Sc6InN7 (scandium indium nitride) (Immm, orthorhombic) by DFT-HSE06 (remark: without LO-TO splitting) → highest optical phonon frequency at Γ 677 cm^-1
intermetallic Mg2PdAl (P6_3/mmc, hexagonal) by PET-OMat-S (machine-learned potential) (remark: without LO-TO splitting) → highest optical phonon frequency at Γ 309 cm^-1
BiSbS3 (Pmn21) by r2SCAN+D3(BJ) (remark: without LO-TO splitting) → highest optical phonon frequency at Γ 326 cm^-1
ScSi2 (scandium silicide) (Cmcm, orthorhombic) by DFT-HSE06 (remark: without LO-TO splitting) → highest optical phonon frequency at Γ 452 cm^-1
PdNiBi (P-62m) by DFT-r2SCAN (remark: without LO-TO splitting) → highest optical phonon frequency at Γ 247 cm^-1
Zr3NbV4Ge4 (zirconium niobium vanadium germanide) (I4mm, tetragonal) by DFT-r2SCAN (remark: without LO-TO splitting) → highest optical phonon frequency at Γ 318 cm^-1
Co2Ca2BSi (Immm, orthorhombic) by PET-OMAD-S (machine-learned potential) (remark: without LO-TO splitting) → highest optical phonon frequency at Γ 798 cm^-1
ordered Cs0.5Rb0.5CaAs0.5Sb0.5 (P4mm, tetragonal) by DFT-r2SCAN (remark: without LO-TO splitting) → highest optical phonon frequency at Γ 209 cm^-1
Li2ZrCl6 (lithium zirconium chloride) (R-3, rhombohedral) by HSE06+D3 (remark: without LO-TO splitting) → highest optical phonon frequency at Γ 352 cm^-1
YGaOSe2 (P4/nmm) by DFT-r2SCAN (remark: without LO-TO splitting) → highest optical phonon frequency at Γ 512 cm^-1
SrB2O4 (Cccm, orthorhombic) by DFT-HSE06 (remark: without LO-TO splitting) → highest optical phonon frequency at Γ 1264 cm^-1
La2NiO2 (I4/mmm) by DFT-HSE06 (remark: without LO-TO splitting) → highest optical phonon frequency at Γ 302 cm^-1
Al7P2As3Sb2 (R3m, rhombohedral), +3% (10-10) biaxial strain by DFT-PBEsol (remark: without LO-TO splitting) → highest optical phonon frequency at Γ 406 cm^-1
GeSbS3 (R-3, rhombohedral), same cell size and shape as GeSbSe3 by r2SCAN+D3(BJ) (remark: without LO-TO splitting) → highest optical phonon frequency at Γ 379 cm^-1
AgGaSnO4 (silver gallium tin oxide) (I-4, tetragonal), same cell size and shape as AgScSnO4 by DFT-r2SCAN (remark: without LO-TO splitting) → highest optical phonon frequency at Γ 749 cm^-1
Cu3Au-type Ir3Ti, under biaxial strain of +2% in the (001) plane, other dimensions fixed by DFT-r2SCAN (remark: without LO-TO splitting) → highest optical phonon frequency at Γ 186 cm^-1
TaSb2N3 (P4/mmm) by DFT-HSE06 (remark: without LO-TO splitting) → highest optical phonon frequency at Γ 442 cm^-1
ordered Hg0.5Zn0.5GeTe2 (C2/m, monoclinic) by DFT-PBEsol (remark: without LO-TO splitting) → highest optical phonon frequency at Γ 158 cm^-1
intermetallic MoNi2Al (P4/mmm, tetragonal), +1.5% shear, axes [110] and [001] by DFT-HSE06 (remark: without LO-TO splitting) → highest optical phonon frequency at Γ 335 cm^-1
PtSO4 (I-4, tetragonal) by DFT-r2SCAN (remark: without LO-TO splitting) → highest optical phonon frequency at Γ 1037 cm^-1
ordered Mg0.75Zn0.25Se (Amm2, orthorhombic) by DFT-r2SCAN (remark: without LO-TO splitting) → highest optical phonon frequency at Γ 315 cm^-1
KRbMg3GeP4 (P2), +2.4% uniaxial strain along [001], other dimensions held by DFT-HSE06 (remark: without LO-TO splitting) → highest optical phonon frequency at Γ 378 cm^-1
V4AlSnC2 (vanadium aluminum tin carbide) (P-6m2, hexagonal) by DFT-PBEsol (remark: without LO-TO splitting) → highest optical phonon frequency at Γ 696 cm^-1
Cd3HgS3Te (P3m1) by PET-OMAD-S (machine-learned potential) (remark: without LO-TO splitting) → highest optical phonon frequency at Γ 286 cm^-1
AlIn2As2Sb (I-4m2, tetragonal), at 1.5 GPa by DFT-PBEsol (remark: without LO-TO splitting) → highest optical phonon frequency at Γ 331 cm^-1
ordered Cd0.4Zn0.6O (Cm, monoclinic) by DFT-PBEsol (remark: without LO-TO splitting) → highest optical phonon frequency at Γ 533 cm^-1
Zn3CdSSeTe2 (Cm) by DFT-r2SCAN (remark: without LO-TO splitting) → highest optical phonon frequency at Γ 280 cm^-1
S (Cmme, orthorhombic), at 2 GPa by HSE06+D3 (remark: without LO-TO splitting) → highest optical phonon frequency at Γ 780 cm^-1; vs observed: S (Fddd) at ambient pressure: highest zone-centre phonon = 477 cm⁻¹ (the highest of the modes with A_g symmetry, below 20 K, by vibrational spectroscopy)
KAgBr2 (potassium silver bromide) (P4/nmm, tetragonal) by r2SCAN+D3(BJ)-ATM (remark: without LO-TO splitting) → highest optical phonon frequency at Γ 175 cm^-1
intermetallic Hf3Ni6Zn2Ga (Immm, orthorhombic) by MACE-MPA-0 (machine-learned potential) (remark: without LO-TO splitting) → highest optical phonon frequency at Γ 195 cm^-1
Y2ZnAl (Amm2) by PET-OMAD-S (machine-learned potential) (remark: without LO-TO splitting) → highest optical phonon frequency at Γ 280 cm^-1
ordered Hf0.25Zr0.75WN (I4mm, tetragonal) by DFT-HSE06 (remark: without LO-TO splitting) → highest optical phonon frequency at Γ 591 cm^-1